First-principles data

When PbIn2HgBr4 in No. 12 is calculated with DFT (r2SCAN), the mean distance from In to its 8 nearest neighbours is 3.350 Å. We ran PBEsol+D3 on a neutral H interstitial defect in Al4Ga4P7As in No. 1 (32-atom supercell) and found that its calculated widest gap near the Fermi level is 0.961 eV and its calculated gap between filled and empty levels is 0.000 eV. We ran DFT (r2SCAN) on the LaNaSe2 (10-10) surface in No. 166 (12.5 Å thick film) and found that its electron affinity is 2.77 eV. We ran HSE06+D3 on SnSr2I6 in No. 12 and found that its calculated band gap is 3.05 eV. When the neutral P vacancy in In3PAs2 in No. 164 (24-atom supercell, referenced to the pure elements) is calculated with DFT (PBEsol), the formation energy is 0.43 eV. We ran DFT (r2SCAN) on the (11-20) surface of InGa3AsSb3 in R3m (10.8 Å film) and found that its ionization energy is 4.82 eV. When the Ni5Ge (100) surface in No. 12 (7.4 Å thick film) is calculated with hybrid DFT (HSE06), the calculated band gap is 0.00 eV. When a Sc-for-Zr substitution in InPd6Zr in No. 123 (1 in every 4 substituted) is calculated with DFT (r2SCAN) (remark: doubtful: the average over energy may be far from the value at the Fermi level itself, and can even change the other way), the density of states within about 0.4 eV of the Fermi level is 0.488 states/eV per atom. Measurements on Ga2Ce (P6/mmm) find a saturation moment per atom of 0.4667 μB. When Ga2Ce in No. 191 is calculated with hybrid DFT (HSE06), the magnetic moment is 0.34 μB per atom. When MoCr2WZr2 in No. 12 is calculated with PET-OMat-S (machine-learned potential), the bulk modulus is 177 GPa. We ran rVV10 on the neutral S vacancy (next to 2 Mo and 1 Ti) in Mo3TiS6Se2 in No. 25 (24-atom supercell, referenced to the pure elements) and found that its formation energy is 2.37 eV. We ran optB88-vdW on a slab model of the (100) surface of Ga3Pd (≈8 Å thick, Ga → Cd substitution at the outermost Ga sites) and found that its density of states within about 0.2 eV of the Fermi level is 0.380 states/eV per atom. We ran DFT (r2SCAN) on Fe3CuSb12 in R-3 and found that its lattice constant a is 12.92 Å and its lattice constant c is 7.953 Å. When Lu substituting for La in LaCo2 in P6/mmm (1 in 8) is calculated with DFT (r2SCAN) (remark: doubtful), the substitution energy is -0.25 eV. We ran DFT (r2SCAN) on the neutral Sc vacancy in In2Pd5Sc in No. 139 (32-atom supercell) and found that its density of states within about 0.4 eV of the Fermi level is 0.394 states/eV per atom. We ran DFT-LDA on the ZnAuPdSc (110) surface in No. 216 (11.3 Å thick film) (remark: doubtful: it includes the strain energy of another functional's geometry) and found that its surface energy is 1.69 J/m².